Simulation summary

- ClOSc in P4/nmm: HSE06 theoretical band gap 5.62 eV
- GeNbZr in I4/mmm: r2SCAN shear modulus 67 GPa, Young's modulus 175 GPa
- Rb₂SnSrTe₄ in I4̄2m: DD-RSH-CAM with spin-orbit coupling theoretical excess of the least direct gap over the band gap by DD-RSH-CAM 0.14 eV
- Li₃SmTl₄ in Cmcm: r2SCAN energy of formation -0.31 eV/atom
- FePdCl6 in C2: r²SCAN+U+rVV10 largest atomic moment 4.02 μB, magnetisation 0.00 T, lead of parallel spins over the best other order -9 meV per magnetic atom
- Eu3Ga2F8 in I4/mmm: r²SCAN+rVV10 density 6.02 g/cm³, energy above competing phases 77 meV/atom, cohesive energy 4.97 eV/atom, states at Fermi level 1.09 per eV per atom
- β-SiZr: PBE volume 17.7 Å³/atom; vs lab value: volume 17.49 Å³/atom (diffraction)
- RbFeOBr2 in Pbcm: r²SCAN+rVV10 net moment 0.00 μB/atom